Computed values

Task: estimate the GGA-PBE result for Zr₂Mn₂TlAl (Cmcm).
Answer: V/N 18.1 Å³/atom

Task: estimate the r²SCAN+U result for BaSr3MnO5 (Pmmn).
Answer: V/N 17.0 Å³/atom

Task: estimate the r²SCAN+rVV10 result for Cs₂HgPtF₆ (I4/mmm).
Answer: V/N 19.5 Å³/atom

Q: What does r²SCAN+rVV10 give for BaAl₂As₂ (P6₃/mmc)?
A: The V/N is 26.1 Å³/atom.

Task: estimate the r²SCAN+U result for Fr₂CdNiF₆ (P6₃/mmc).
Answer: V/N 17.4 Å³/atom

Q: What does r²SCAN+rVV10 give for Y₇As₃Te₃Cl₆ (Cm)?
A: The V/N is 30.3 Å³/atom.

Task: estimate the r²SCAN result for Te₂SO₇ (Pmn2₁).
Answer: V/N 14.3 Å³/atom
When it is measured, the volume is 14.33 Å³/atom (diffraction).

Q: What does r²SCAN+U give for MnFeF₆ (C2/c)?
A: The V/N is 12.6 Å³/atom.